Calculated properties

Calculations on rhombohedral zinc titanium tin oxide Zn₂TiSnO₆ in R3 with r²SCAN+rVV10 yield a ρ_calc of 6.13 g/cm3, a ΔE vs. competing phases of 37 meV per atom and a cohesive energy of 5.09 eV per atom.
As measured, NaVO3 (C2/c) has a band gap of 3.1 eV (powder, 295 K, diffuse reflectance). With HSE06, we obtain for monoclinic sodium metavanadate in Cc a calculated energy band gap of 3.54 eV.
Calculations on orthorhombic ZrPI in Pmmn with rev-vdW-DF2 yield a formation energy of -0.99 eV per atom.
Calculations on Re2AlSi in P4/mmm with r²SCAN yield a ρ_calc of 13.06 g/cm3, a ΔE vs. competing phases of 273 meV per atom, a cohesive energy of 5.96 eV per atom and a density of states at the Fermi level of 0.64 per eV per atom.
Calculations on β-silver orthovanadate with r²SCAN yield a calculated energy band gap of 0.86 eV.
Calculations on rhombohedral calcium hexafluorozirconate in R3̄ with HSE06 yield a calculated smallest direct gap of 9.49 eV.
Calculations on rhombohedral Ba₂SbI in R3̄m with r²SCAN+rVV10 yield an orientation-averaged dn/dp of 58.06 10⁻³ per GPa, a maximum stress-optic coefficient of 17.88 per TPa and a maximum acousto-optic figure of merit M2 for longitudinal waves of 164.4 10⁻¹⁵ s³/kg.
With r²SCAN, from the optical spectrum, we obtain for SrNi2Si2 in I4/mmm a free-carrier plasma energy of 5.70 eV.
Calculations on cubic gold selenide Au₂Se in Pn3̄m with r²SCAN, of the electrons alone yield a refr. index of 2.557 and a refractive index anisotropy (Δn) of 0.000.
With r²SCAN, we obtain for rhombohedral copper monotelluride in R3̄m a r2SCAN square-wire resistivity ρ (w = 8 nm, T = 300 K) of 30.5 μΩ·cm.
With HSE06, we obtain for rhombohedral Ag₇(PO₄)Te₂ in R3 a calculated smallest direct gap of 1.77 eV, a calculated band-gap energy (incl. SOC) of 1.48 eV, a ρ_calc of 5.79 g/cm3 and a ΔE vs. competing phases of 106 meV per atom.
With DD-RSH-CAM with spin-orbit coupling, we obtain for rhombohedral Ca₂SbI in R3̄m a calculated energy band gap of 1.90 eV.
With GGA-PBE, we obtain for cubic cesium cadmium arsenide CsCdAs in P2₁3 a ρ_calc of 5.00 g/cm3, a ΔE vs. competing phases of 44 meV per atom and a cohesive energy of 1.85 eV per atom.
Calculations on tetragonal sodium silver sulfide NaAgS in P4/nmm with r²SCAN yield a formation energy of -0.73 eV per atom.
Calculations on triclinic MgZn(SeCN)₄ in P1 with r²SCAN yield a volume per atom of 22.9 Å³/atom.
Calculations on rhombohedral Ti₃B₂N₂ in R3̄m with r²SCAN yield a ρ_calc of 5.05 g/cm3, a ΔE vs. competing phases of 35 meV per atom, a cohesive energy of 6.70 eV per atom and a density of states at the Fermi level of 0.24 per eV per atom.